r2SCAN meta-GGA run on ZrHfO4 in Pmmn, using the ZrTiO4 cell parameters finished: calculated band gap = 4.90 eV
DFT-LDA run on InGaAsP in R3m finished: volume per atom = 23.8 Å^3/atom
SevenNet-l3i5 (machine-learned potential) run on ThNiSn in F-43m finished: lowest optical phonon frequency at Γ (imaginary shown as negative) = 119.5 cm^-1
MACE-MPA-0 (machine-learned potential) run on TiV3O6 in R3, +0.5% biaxial strain in the (0001) plane finished: volume per atom = 10.8 Å^3/atom
DFT (PBE) run on Fe3Co2 in C2/m finished: d_min(Co–first shell) = 2.450 Å, first-shell Co bond distance (max.) = 2.476 Å
DFT (PBEsol) run on Sc2PtCdZn2 in Amm2 finished: first-shell Zn bond distance (max.) = 3.125 Å
DFT (PBEsol) run on FeCoPtNi in Pmmm finished: density of states N(E) averaged over approximately EF ± 0.2 eV = 0.728 states/eV per atom, average Fermi velocity = 3.646 10⁵ m/s, spin polarization near the Fermi level = -41.87 %, maximum site-projected spin moment = 2.833 μ_B
vdW-DF-cx run on RuBi2FeO6 in C2/m finished: magnetization M = 0.44 μB per atom
PET-OMat-S (machine-learned potential) run on hcp elemental iron in P63/mmc finished: G_Hill = 130.1 GPa, Hill Young's modulus EH = 322.4 GPa, single-crystal elastic constant C11 = 406.8 GPa, single-crystal elastic constant C12 = 116.3 GPa, single-crystal elastic constant C13 = 102.0 GPa, single-crystal elastic constant C33 = 398.9 GPa [expt.: Fe (bcc, Im-3m): Young's modulus 200 GPa (average); Fe (cubic): shear modulus 79.52 GPa (298 K)]
MACE-MPA-0 (machine-learned potential) run on Ba2HgB2O6 in R-3m finished: lowest optical phonon frequency at Γ (imaginary shown as negative) = 55.25 cm^-1
MACE-MPA-0 (machine-learned potential) run on tetrataenite (NiFe) finished: B0 = 180 GPa
DFT (PBE) run on InAlAsSb in Pmm2, using the InGaAsSb cell parameters finished: B0 = 47 GPa
r2SCAN meta-GGA run on GeSi7C8 in P3m1, -1% uniaxial strain along [0001] finished: calculated band gap = 2.38 eV
PET-OMat-S (machine-learned potential) run on YGaAl2N4 in P3m1 finished: G_Hill = 36.22 GPa, Hill Young's modulus EH = 100.6 GPa, single-crystal elastic constant C11 = 257.7 GPa, single-crystal elastic constant C12 = 81.46 GPa, single-crystal elastic constant C13 = 101.6 GPa, single-crystal elastic constant C33 = 267.2 GPa
PET-OMat-S (machine-learned potential) run on PtCu2Ga2 in R3m (remark: without LO-TO splitting) finished: highest Γ-point phonon frequency = 212 cm^-1
DFT (PBE) run on Li2TaNbO6 in C2, +1% uniaxial strain along [010], other dimensions held finished: mean nearest-neighbour distance = 1.982 Å, d_min(Nb–first shell) = 1.957 Å, first-shell Nb bond distance (max.) = 2.078 Å
DFT (PBE) run on Mg2Cd3HgTe6 in Cm, +2% biaxial strain in the (100) plane finished: volume per atom = 36.2 Å^3/atom
DFT (PBE) run on Ta2SiGe in Pmmm, at a pressure of 6 GPa finished: first-shell Ge bond distance (max.) = 2.603 Å, volumetric strain = -3.257 %
DFT (PBEsol) run on CsCl-type TlBr in Pm-3m finished: ΔHf = -0.99 eV atom⁻¹ [expt.: formation enthalpy -173.2 kJ/mol, or -0.8975 eV/atom (298.15 K)]
DFT (PBE) run on Fe7Co in Cmmm (remark: doubtful: it includes the strain energy of another functional's geometry) finished: ΔHf = 0.00 eV atom⁻¹
PET-MAD-S 1.6+D3(BJ) (machine-learned potential) run on YScN2 in C2/m, +3% (001) biaxial strain, out-of-plane dimension fixed finished: strain-induced change in total energy = 28.04 meV per atom, average in-plane normal stress (+ tensile, − compressive) = 10.77 GPa
DFT-LDA run on CSi2 in P3m1 finished: density of states N(E) averaged over approximately EF ± 0.2 eV = 0.193 states/eV per atom
AM05 run on CoCuAl2 in P4/mmm, uniaxial [100] strain of +0.75% finished: calculated band gap = 0.00 eV
DFT (PBEsol) run on 6H-carborundum, starting from P63mc structure 2 finished: volume per atom = 10.3 Å^3/atom [expt.: volume 10.36 Å³/atom (6-layer polytype, diffraction)]